| Formula | Space group | Case | observed | Functional | Remark | Calculated band gap E_g [eV] |
|---|---|---|---|---|---|---|
| monoclinic Na₂SnTeO₆ | #14 | - | - | G0W0 with spin-orbit coupling | - | 3.7 |
| rhombohedral Fe₃Co₂Ga₃ | #160 | - | - | r2SCAN | - | 0.0 |
| monoclinic tristrontium tungstate | #14 | no spin | - | r2SCANh | - | 4.4 |
| orthorhombic Ga₂AlN₃ | #36 | - | Ga2AlN3 (alloy, P63mc): band gap = 4.09 eV (film, photoluminescence peak) | HSE06 | - | 4.1 |
| triclinic GaSe₂ | #2 | - | - | HSE06+D3 | - | 1.3 |
| monoclinic Cu₁₆InAl₁₅Se₁₆S₁₆ | #5 | - | - | r2SCANh | - | 2.4 |
| Y2CS | P63/mmc | - | - | HSE06 | - | 0.7 |
| HfZrN | P-3m1 | - | - | HSE06 | - | 0.0 |
| monoclinic TbMg₄O(BO₃)₃ | #8 | - | - | r2SCAN | 4f levels left out | 4.8 |
| monoclinic copper germanium sulfide | - | - | band gap = 1.59 eV (exciton photoluminescence) | r2SCAN | - | 0.4 |
| cubic LiIn₅S₈ | #216 | - | - | HSE06 | - | 1.6 |
| K4CdAs2 | R-3m | - | - | an optimally tuned hybrid with spin-orbit coupling | - | 1.7 |
| tetragonal LaBiOS₂ | - | - | band gap = 1.0 eV (tetragonal layered, CeOBiS2 type, powder, diffuse reflectance) | HSE06+D3 | - | 1.2 |
| BiGaO3 | Pcca | - | - | DD-r2SCANH with spin-orbit coupling | - | 3.6 |
| rhombohedral Sc₂Zr₅O₁₃ | #146 | - | - | DD-RSH-CAM with spin-orbit coupling | - | 6.5 |
| tetragonal Li₅Ag₄ | #139 | - | - | r2SCAN | - | 0.0 |
| trigonal gadolinium oxyselenide | #164 | - | band gap = 3.6 eV (powder) | HSE06 | - | 3.2 |
| tetragonal KLiSe | #129 | - | - | HSE06 | - | 3.5 |
| BiSc15Ta16O64 | C2 | - | - | HSE06 | - | 4.7 |
| orthorhombic Te₂SeO₇ | #31 | - | - | HSE06 | - | 4.5 |
| Suzuki-type Na₆MgCl₈ | - | - | - | HSE06 | - | 6.7 |
| monoclinic SrZrGe₂O₇ | #5 | - | - | HSE06 | - | 5.8 |
| Cs2AgTaS4 | Fddd | - | - | r2SCAN | - | 2.9 |
| trigonal Cu₁₈Sc₁₇RhO₃₆ | #164 | - | - | r2SCANh | - | 3.0 |
| tetragonal Al₂TeSe₂ | #109 | - | - | HSE06 | - | 3.3 |
| orthorhombic YScSe₃ | #63 | - | - | r2SCANh | - | 1.0 |
| orthorhombic Ba₄(CN₂)N₂ | #62 | - | - | HSE06 | - | 2.0 |
| triclinic SrCa₃La₂Sb₂O₁₂ | #1 | - | - | HSE06 | - | 5.8 |
| orthorhombic CuRhSnS₄ | #74 | - | - | HSE06 | - | 1.6 |
| lithium niobite (LiNbO₂) | - | - | - | evGW0 | - | 2.6 |
| cubic Hf₃Zn₃N | #227 | - | - | r2SCAN+rVV10 | - | 0.0 |
| tetragonal hafnium tetrafluoride | #139 | no spin | - | r2SCAN | - | 5.8 |